First-principles data

CsFeF3 (P-1) / r2SCAN+U / density: 4.87 g/cm³ / energy above competing phases: -15 meV/atom
cubic Na₂PdHg (#216) / r2SCAN / calculated band gap: 0.00 eV
monoclinic LiMn₂F₆ (#15) / PBE / largest atomic moment: 3.98 μB / magnetisation: 0.00 T / lead of parallel spins over the best other order: -9.5 meV per magnetic atom
cubic KAu (#225) / PBE / volume: 39.8 Å³ per atom
Li2TeO4 (Imma) / PBE / density: 4.29 g/cm³ / energy above competing phases: 44 meV/atom / cohesive energy: 4.07 eV/atom [observed: Li2TeO4 (tetragonal, distorted inverse spinel, P4122): density 4.48 g/cm³ (measured density)]
orthorhombic BaSrPb (#62) / r2SCAN+rVV10 / shear modulus: 16 GPa / Young's modulus: 39 GPa
trigonal TaGeSi (#153) / r2SCAN / volume: 15.2 Å³ per atom
monoclinic Sr₂LaOsO₆ (#14) / r2SCAN / weak magnetisation μ0M: 11.1 mT
NaSrCuC4 (R3m) / r2SCAN / energy of formation: 0.20 eV per atom
ZrCo4Ge2 (P42/mnm) / r2SCAN / volume: 13.4 Å³ per atom
hexagonal YNi (#194) / PBE / volume: 21.0 Å³ per atom [observed: YNi (Pnma): volume 20.34 Å³/atom (diffraction)]
monoclinic Rb₄EuSi₂Te₆ (#5) / PBE / density: 4.14 g/cm³ / energy above competing phases: -3 meV/atom / cohesive energy: 3.07 eV/atom